Computed values

Crystal; Symmetry; System; Method; Remark; Result; experiment
anti-CdI2-type Ti2O; -; -; linear response in PBEsol; -; electron-phonon coupling λ 0.27; -
Al5As3Se2S; Pmm2, orthorhombic; carriers: both; a thermal average over PBEsol's bands (fitted to HSE06's); -; electrons' conductivity mass on HSE06's bands 0.402 mₑ; -
Ta3SiC; Cmcm, orthorhombic; -; the Boltzmann equation for a metal (on r2SCAN's electron-phonon coupling, with PBEsol's spin-orbit correction); -; "mean free path of electrons at 300 K in r2SCAN, with any correction for spin-orbit coupling 4.2 nm; phonon-limited resistivity at 300 K in r2SCAN, with any correction for spin-orbit coupling 46.99 μΩ cm; resistivity at 300 K of a square wire 8 nm wide in r2SCAN, with any correction for spin-orbit coupling 41.2 μΩ cm; Drude lifetime of the electrons at 300 K in r2SCAN, with any correction for spin-orbit coupling 8.1 fs; ratio of the highest to the lowest resistivity by direction 2.51; phonon-limited resistivity at 300 K along the best direction 30.24 μΩ cm"; -
NdRu2B2; Fddd, orthorhombic; -; isotropic Eliashberg theory in r2SCAN; -; superconducting temperature by isotropic Eliashberg theory in r2SCAN, with any correction for spin-orbit coupling 1.0 K; -
lacunar spinel AlV4S8; F-43m, cubic; -; r²SCAN; -; net magnetic moment 0.38 μB per atom; -
GeTe; Pnma, orthorhombic; -; r2SCAN+rVV10; -; volume 28.3 Å³ per atom; GeTe (Fm-3m): volume = 27.27 Å³/atom (diffraction)
CsPrHgTe3; Cmcm; -; HSE; 4f levels left out; "calculated least direct gap 1.70 eV; calculated band gap with spin-orbit coupling 1.47 eV"; -
RhAs2; P21/c; -; HSE; -; net magnetic moment 0.00 μB per atom; -